Computed values

Formula  Symmetry  Method  Remark  Result  lab value
rock salt magnesium oxide  -  r²SCAN  -  E_f -3.00 eV atom⁻¹  formation enthalpy = -601.7 kJ/mol, or -3.118 eV/atom (298 K, Kubaschewski thermochemical tables)
cubic hafnium(IV) nitride(100) surface  -  r²SCAN  may be polar  surface formation energy 2.14 J/m²  -
zirconium(IV) nitride  P2/c  r²SCAN  -  E_f -1.71 eV atom⁻¹  -
CaCuN(102) surface  P4₂/mmc  r2SCAN+rVV10  -  surface formation energy 1.56 J/m²  -
lead hexafluorozirconate  Cmme  r²SCAN  -  E_f -3.53 eV atom⁻¹  -
Si: silicon with 3 O added and 1 Si removed, structure 070cae  -  Ours   (PBEsol)  -  energy difference ΔE with respect to the starting configuration 0.10 eV  -
BP, doped with 10^18 cm⁻³ Be, grown at 1100 °C with anion share 0.5  -  VASP (PBEsol)  in holes, at the solubility limit  common logarithm of the doping limit per cubic centimetre 19.55  -
Pt₂Si₃(101̄0) surface  P6₃/mmc  r²SCAN  -  workfunction 4.93 eV  -